1. BiGaIn3P3 (space group Pmm2): GGA-PBEsol elastic-constant Debye temperature TD 238.9 K
2. Al3InP2Sb2 (space group P3m1), ε_[1-100] = +1.5%, uniaxial: revTPSS E(ε) − E(0) 1.473 meV per atom, uniaxial tensile stress (negative in compression) 1.280 GPa
3. AgCNb2 (space group R-3m): GGA-PBEsol lowest zone-center optical phonon frequency (negative if imaginary) 74.60 1/cm
4. Co3N (space group P6322), +1.5% [0001] uniaxial strain, lateral dimensions fixed: GGA-PBEsol lowest zone-center optical phonon frequency (negative if imaginary) 141.2 1/cm
5. BiNaS2 (space group R-3m), at the lattice parameters of NaBiSe2: HSE theoretical energy band gap 1.9 eV [experimental value: BiNaS2 (alloy, Fm-3m): band gap 1.4 eV (nanostructure, optical absorption)]
6. Na2S4SbY (space group P2/m): r²SCAN crystal density 3.510 g cm⁻³, nearest-neighbor distance averaged over all atoms 2.792 Å, lattice constant a 6.920 Å, b 3.968 Å, c lattice constant 7.013 Å, lattice parameter β (conventional cell) 109.0 °
7. KCo2P2 (space group I4/mmm): SevenNet-l3i5 (machine-learned potential) formation energy from the elements -0.6 eV per atom
8. AgAu (space group P-6m2): TPSS theoretical energy band gap 0.0 eV
9. Al5CoPt (space group Cm): HSE theoretical energy band gap 0.0 eV
10. Al6CuLa2Si (space group P4mm): GGA-PBEsol bulk modulus B0 84 GPa
11. Ag2FePd3 (space group P4/mmm): HSE12 (remark: doubtful: it relaxed to a cell whose proportions differ from the given one's by over 8%) total magnetic moment per atom 0.7 μB per atom
12. 2H-AsGa, -1.5% (11-20) biaxial strain: LDA theoretical energy band gap 0.5 eV [experimental value: AsGa (phase not stated): band gap 1.43 eV (low-temperature grown)]
13. LaNbO4 (space group P4/nbm): GGA-PBEsol formation energy from the elements -3.2 eV per atom
14. CdS3Se2Zn4 (space group R3m), at the lattice parameters of MgZn4S3Se2: r²SCAN lowest zone-center optical phonon frequency (negative if imaginary) 34.44 1/cm, mean high-frequency relative permittivity 5.814, polarization-averaged long-wavelength refractive index 2.411
15. NiSi2Y (space group R-3m): r2SCAN+rVV10 (remark: doubtful: it includes the strain energy of another functional's geometry) formation energy from the elements -0.8 eV per atom
16. PSbSiZn (space group Cc), +0.75% (001) biaxial strain: PBEsol+D3(BJ) atomic volume 22 Å³/atom
17. As2BGa (space group R3m), -0.5% (10-10) biaxial strain: PET-OMat-S (machine-learned potential) E(ε) − E(0) 0.599 meV per atom, average of the two in-plane principal stresses (tension taken as positive) -1.004 GPa
18. Al3As5Ga2 (space group I-4m2): r2SCAN+SOC atomic volume 23 Å³/atom
19. CNTaV3 (space group Cm): r²SCAN (remark: doubtful: the cells may differ in a second way, such as a distortion that only some of them made, so their differences needn't come from the stated change) electron-phonon coupling parameter 0.413, electronic mean free path at room temperature 5.262 nm
20. CoMo (space group P4/mmm), -2% (001) biaxial strain: GGA-PBEsol lowest zone-center optical phonon frequency (negative if imaginary) 184.9 1/cm
21. BaMg2SSe2 (space group Imm2): rMS-RPBEl energy relative to the composition-weighted average of BaMg2S3 and BaMg2Se3 in their Immm forms 2.346 meV per atom
22. Ca2CdSe4Zn (space group R3m): r²SCAN average electron effective mass 0.18 mₑ
23. Ba2CuTeO6 (space group I4/mmm): PBEsol+SOC density of states within about 0.2 eV of the Fermi energy 0.154 states/eV per atom, largest local magnetic moment (spin contribution) 0.484 μ_B, largest single-atom μ_orb (magnitude) 0.120 μ_B
24. Si3Sn (space group P-4m2): PBEsol on HSE06 bands+SOC (remark: doubtful) 300 K electron mobility averaged over x, y and z 1854 cm²/Vs, μe in the basal plane at room temperature 1286 cm²/Vs, electron mobility μe in the c direction at room temperature 2991 cm²/Vs, directionally averaged hole mobility at room temperature 3358 cm²/Vs, 300 K ab-plane hole mobility μh 3388 cm²/Vs, out-of-plane (c-axis) hole mobility at room temperature 3299 cm²/Vs
25. Ag2AlF6Na (space group R-3): r²SCAN lattice constant a 5.624 Å, c lattice constant 13.55 Å, crystal density 5.096 g cm⁻³, nearest-neighbor distance averaged over all atoms 1.972 Å
26. La2PtZnN (space group P4/mmm): HSE atomic volume 21 Å³/atom
27. W2B (space group I4/mcm), +0.75% biaxial strain in the (110) plane: GGA-PBEsol atomic volume 12 Å³/atom [experimental value: unstrained W2B (I4/mcm): volume 12.26 Å³/atom (diffraction)]
28. CsRbTe (space group F-43m): LDA bulk modulus B0 17 GPa
29. Cu3Au-type InPt3, ε_[111] = +1.5%, uniaxial: PET-OMAD-S (machine-learned potential) E(ε) − E(0) 2.272 meV per atom, uniaxial tensile stress (negative in compression) 3.077 GPa
30. Cd3SSeTe3Zn2 (space group Cm): GGA-PBEsol lowest zone-center optical phonon frequency (negative if imaginary) 31.17 1/cm
31. Al6GaInN8 (space group P3m1): evGW0@r2SCAN theoretical Eg (direct) 2.584 eV
32. Al5N2P2Sb (space group R3m), ε_[11-20] = +1.5%, uniaxial: HSE (remark: doubtful) density of states within about 0.2 eV of the Fermi energy 0.137 states/eV per atom